DFT results

delafossite PdCoO2 (R-3m), +3% shear strain between [1-100] and [0001] by PBEsol → density of states within about 0.2 eV of the Fermi energy 0.164 states/eV per atom, average electron speed at the Fermi level 5.214 10⁵ m/s, strain energy E_s 1.740 meV/atom, shear stress σ_s 1.847 GPa
Ta3Pt2 (I4/mmm, no. 139) by PBEsol → density of states within about 0.2 eV of the Fermi energy 0.691 states/eV per atom
Ca2Pd3As (R-3m) by HSE06 → density of states within about 0.2 eV of the Fermi energy 0.374 states/eV per atom
SnGeCSi5 (P222), -3% uniaxial strain along [001] by HSE06 → density of states within about 0.2 eV of the Fermi energy 0.046 states/eV per atom
Y4Pt3Ga (Pmm2), +1% biaxial strain in the (001) plane by LDA → density of states within about 0.2 eV of the Fermi energy 0.672 states/eV per atom
CoNi (Pmma, no. 51), external pressure of 5 GPa by PBEsol+SOC → density of states within about 0.2 eV of the Fermi energy 1.047 states/eV per atom, highest spin magnetic moment among all atomic sites 1.673 μ_B, maximum absolute local orbital moment 0.070 μ_B [measured: CoNi (alloy, Fm-3m) at ambient pressure: ordered moment = 1.8 μB (for Co, neutron diffuse scattering)]
HfRh4Ag2Si (P4/mmm, no. 123), lattice fixed to that of HfRh4Zn2Si by HSEsol+SOC → density of states within about 0.2 eV of the Fermi energy 0.350 states/eV per atom
IrSn4 (Ccce) by OFR2 → density of states within about 0.2 eV of the Fermi energy 0.391 states/eV per atom
Sn3CdS4 (Pm-3m, no. 221), (001) biaxial strain, ε = -0.8% by optB88-vdW → density of states within about 0.2 eV of the Fermi energy 0.148 states/eV per atom
Ta3Nb4 (R3m, no. 160) by vdW-DF3-opt1 → density of states within about 0.2 eV of the Fermi energy 1.465 states/eV per atom
WMn2B4 (Immm, no. 71) by LDA → density of states within about 0.2 eV of the Fermi energy 0.404 states/eV per atom, DOS spin polarization near E_F -27.58 %, highest spin magnetic moment among all atomic sites 1.630 μ_B
Rh8CuNi (P4/mmm, no. 123), external pressure of 8 GPa by PBEsol → density of states within about 0.2 eV of the Fermi energy 1.305 states/eV per atom
Nb2TaMo6 (C2/m, no. 12), -4.5% [100] uniaxial strain, lateral dimensions fixed by AM05 → density of states within about 0.2 eV of the Fermi energy 0.502 states/eV per atom
Mg7Bi2 (P-31m, no. 162), lattice fixed to that of In7Bi2 by LDA (remark: doubtful) → density of states within about 0.2 eV of the Fermi energy 0.619 states/eV per atom
SrCaFeGeO6 (F-43m, no. 216) by BEEF-vdW → density of states within about 0.2 eV of the Fermi energy 0.184 states/eV per atom, DOS spin polarization near E_F 78.64 %, highest spin magnetic moment among all atomic sites 3.214 μ_B
niobium disulfide (R-3m, no. 166), -3% [11-20] uniaxial strain, lateral dimensions fixed by HISS → density of states within about 0.2 eV of the Fermi energy 0.449 states/eV per atom, average electron speed at the Fermi level 5.832 10⁵ m/s
Mg4In4Ga (Cm, no. 8) by PBEsol → density of states within about 0.2 eV of the Fermi energy 0.416 states/eV per atom
Ni2CrSe4 (P-42m, no. 111) by LDA → density of states within about 0.2 eV of the Fermi energy 1.074 states/eV per atom
TiNb4Mo (F-43m, no. 216), lattice fixed to that of TiV4Mo by PBEsol → density of states within about 0.2 eV of the Fermi energy 0.714 states/eV per atom, G_VRH 75.23 GPa, E_VRH 212.1 GPa, c11 486.9 GPa, c12 342.9 GPa, c44 77.46 GPa
IrCu4Ag (P3m1) by r²SCAN+SOC (remark: doubtful: the average over energy may be far from the value at the Fermi level itself, and can even change the other way) → density of states within about 0.2 eV of the Fermi energy 0.459 states/eV per atom
Ag3Cu3Sn2 (R3m, no. 160), external pressure of 1.5 GPa by LDA → density of states within about 0.2 eV of the Fermi energy 0.221 states/eV per atom
La2Rh4FeP3 (P-4m2, no. 115) by HSE06 → density of states within about 0.2 eV of the Fermi energy 0.298 states/eV per atom, DOS spin polarization near E_F -27.62 %, highest spin magnetic moment among all atomic sites 3.290 μ_B
LaPt2P (Cmmm), on the lattice of LaRh2P by PBEsol → density of states within about 0.2 eV of the Fermi energy 0.617 states/eV per atom
Rh2Pt7 (Fmmm, no. 69) by PBEsol → density of states within about 0.2 eV of the Fermi energy 1.888 states/eV per atom, G_VRH 90.78 GPa, E_VRH 246.6 GPa, Hill-averaged Poisson ratio 0.358, v_L (polycrystal) 4.562 km s⁻¹, polycrystalline transverse sound velocity 2.145 km s⁻¹
UGeSe (I4/mmm, no. 139) by mBEEF → density of states within about 0.2 eV of the Fermi energy 1.598 states/eV per atom, DOS spin polarization near E_F 87.11 %, highest spin magnetic moment among all atomic sites 2.125 μ_B [measured: ordered moment = 0.3 μB (UGeTe type, for U)]
Ni2CoAl5 (Imm2, no. 44) by HSE06 → density of states within about 0.2 eV of the Fermi energy 0.222 states/eV per atom
BaSrTiRuO6 (F-43m, no. 216), +4.5% [111] uniaxial strain, lateral dimensions fixed by r²SCAN+D3(BJ) → density of states within about 0.2 eV of the Fermi energy 0.227 states/eV per atom, DOS spin polarization near E_F -100 %, highest spin magnetic moment among all atomic sites 1.264 μ_B, strain energy E_s 23.78 meV/atom, uniaxial stress (+ tensile, − compressive) 13.23 GPa
Ni2Ag2In5Bi (P3m1, no. 156), (0001) biaxial strain, ε = +3% by AM05 → density of states within about 0.2 eV of the Fermi energy 0.457 states/eV per atom
Sc3In5 (Cmmm, no. 65) by BEEF-vdW → density of states within about 0.2 eV of the Fermi energy 0.623 states/eV per atom
Ta3GeN (Cmcm) by LDA → density of states within about 0.2 eV of the Fermi energy 0.444 states/eV per atom
CaPt3Si2 (P6/mmm, no. 191) by LDA → density of states within about 0.2 eV of the Fermi energy 0.509 states/eV per atom
Tl2AsBi (I-42d, no. 122), (110) biaxial strain, ε = +1.2% by r2SCAN → density of states within about 0.2 eV of the Fermi energy 0.138 states/eV per atom, strain energy E_s 2.044 meV/atom, mean biaxial stress (tension positive) 0.744 GPa